DFT results

1. FeV$_3$Zr$_2$ in R$\bar{3}$m, Sc substitutional on Zr (Sc$_\text{Zr}$), 12.5% Sc: PBEsol unit cell dimension a 5.161 Å, unit-cell parameter c 11.92 Å, ⟨d$_{NN}$⟩ (dopant site, 16-fold coordination) 3.000 Å, relative change in volume per atom -0.216 %
2. SnAgNa$_2$(10$\bar{1}$0) slab in P6$_3$/mmc, 4.2 Å film: PBE surface energy σ 0.42 J m⁻²
3. tetradymite (Bi2Te2S) in R-3m, sheet, 2 layers: LDA (VWN) calculated direct band gap 0.673 eV; vs observed: bulk Bi2Te2S (R-3m): band gap 0.22 eV (polycrystal, from the Seebeck coefficient against temperature)
4. HgCdMg$_2$Te$_4$ in P1, neutral Te-site vacancy (V$_\text{Te}$) (next to 2 Cd and 2 Mg), 32-atom cell, from the pure elements: PBEsol formation enthalpy 2.78 eV